Within GGA-PBEsol, cubic zirconium(IV) nitride is found to have a lattice constant a of 6.703 Å. In experiments on Zr3N4 (I-43d), a = 6.74 Å (cubic (c-Zr3N4)).
magnesium oxide (MgO) (r2SCAN-optimized structure) was studied in B3LYP, where its computed band gap equals 7.06 eV. In the lab, it shows a band gap of 7.8 eV (magnesia).
B1 lanthanum monoselenide was studied in PET-OMat (a learned potential that was trained on PBE), at its own relaxed structure and not DFT's, where its formation energy equals -1.99 eV/atom. Experiment gives it a formation enthalpy of -398.5 kJ/mol (298.15 K, derived from measured atomisation enthalpy, Knudsen effusion mass spectrometry).
Within r²SCAN, hexagonal GaMnPt (space group P6_3/mmc) is found to have a formation energy of -0.66 eV/atom.
rocksalt strontium selenide was studied in r2SCAN0, where its formation energy equals -2.47 eV/atom. Experimentally, it has a formation enthalpy of -385.8 kJ/mol (298 K).
half-Heusler HfPtSn was studied in r2SCAN+rVV10, where its lattice constant a equals 6.323 Å. Measurements on HfPtSn (F-43m) find a = 6.31 Å (diffraction).
C2CeNi (space group Amm2) was studied in r2SCAN+D3, where its lattice constant a equals 3.842 Å, its lattice constant b equals 4.493 Å and its lattice constant c equals 6.024 Å. Measurements on it find a = 3.876, b = 4.548, c = 6.161 Å (orthorhombic C2CeNi type, 300 K, neutron powder diffraction, on the paper's own axes).
Pd2Al (space group Pnma) was studied in BLYP, where its volume equals 15.6 Å³/atom.
Within vdW-DF3-opt2, zinc-blende HgSe (space group F-43m) is found to have a longitudinal speed of sound of 2.85 km/s, a transverse speed of sound of 1.24 km/s and a Debye temperature of 132 K. In experiments on it, the Debye temperature is 151 K.
Within HSEsol, Heusler AlHfPd2 (space group Fm-3m) is found to have a lattice constant a of 6.343 Å. Experimentally, AlHfPd2 (Fm-3m) has a = 6.373 Å (polycrystal, powder X-ray diffraction).
Within HSE, rocksalt strontium oxide is found to have an electronic permittivity of 3.36. Experiment gives it an electronic permittivity of 3.3 (square of refractive index).
magnesium indium sulfide (MgIn2S4) (space group Imma) was studied in r2SCAN+rVV10, where its computed band gap equals 1.56 eV.
Within PBE0, orthorhombic calcium zirconate (space group Pnma) is found to have a formation energy of -3.45 eV/atom. In the lab, it shows a formation enthalpy of -1767 kJ/mol (298 K, Kubaschewski's thermochemical tables).
BiMn2O5 (space group Pbam) was studied in GGA-PBE, where its bulk modulus equals 134 GPa. In experiments on it, the bulk modulus is 138 GPa (synchrotron powder XRD in diamond anvil cell).
LaB4 (space group P4/mbm) was studied in r²SCAN, where its cohesive energy equals 6.36 eV per atom.
HfRh3 (space group Pm-3m) was studied in HSEsol, where its volume equals 14.5 Å³/atom. As measured, HfRh3 (Pm-3m) has a volume of 14.96 Å³/atom (diffraction).
tricobalt tetrasulfide (Co3S4) (space group Fd-3m) was studied in AM05, where its volume equals 13.6 Å³/atom. Experiment gives it a volume of 14.84 Å³/atom (diffraction).
Within r²SCAN, scheelite-type lead molybdate is found to have an elastic constant C44 of 27.0 GPa and an elastic constant C66 of 39.7 GPa. When it is measured, the C44 is 26.7 GPa (experiment of Coquin 1971) and the C66 is 35.4 GPa (wulfenite, single crystal, 298 K).
tetragonal KO2 (space group I4/mmm) was studied in revPBE+D3, where its formation energy equals -0.91 eV/atom. In the lab, KO2 (I4/mmm) shows a formation enthalpy of -284.9 kJ/mol (298.15 K, National Bureau of Standards evaluation of measured thermochemical data).
Within optB86b-vdW, berthierite (FeS4Sb2) is found to have a volume of 19.6 Å³/atom. Experimentally, FeS4Sb2 (Pnma) has a volume of 21.77 Å³/atom (diffraction).
bismuth oxyselenide (Bi2O2Se) (space group I4/mmm) (r2SCAN-optimized structure) was studied in r2SCAN with independent particles and HSE06's gap, where absorption reaches 1 per μm (remark: by direct transitions alone, 1.05 eV above the indirect gap), where its computed optical gap equals 2.15 eV.
Within vdW-DF2, cesium triborate (CsB3O5) (space group P2_12_12_1) is found to have a volume of 14.3 Å³/atom. As measured, it has a volume of 13.35 Å³/atom (diffraction).
Within rev-vdW-DF2, pyrite iron disulfide is found to have an isotropic shear modulus of 141 GPa, an isotropic Young's modulus of 328 GPa, an isotropic Poisson's ratio of 0.165, an elastic constant C11 of 415 GPa, an elastic constant C12 of 37.7 GPa and an elastic constant C13 of 37.7 GPa. Measurements on it find a shear modulus of 132.5 GPa (pyrite), a Young's modulus of 286.8 GPa (pyrite, 298 K, average value), a Poisson's ratio of 0.137 (pyrite), a C11 of 362 GPa (pyrite, single crystal) and a C12 of 31 GPa (pyrite, single crystal, 298 K).
Ce3Ga3Ge2O10S3 (space group P-62c) was studied in vdW-DF3-opt2, where its lattice constant a equals 10.113 Å and its lattice constant c equals 7.375 Å.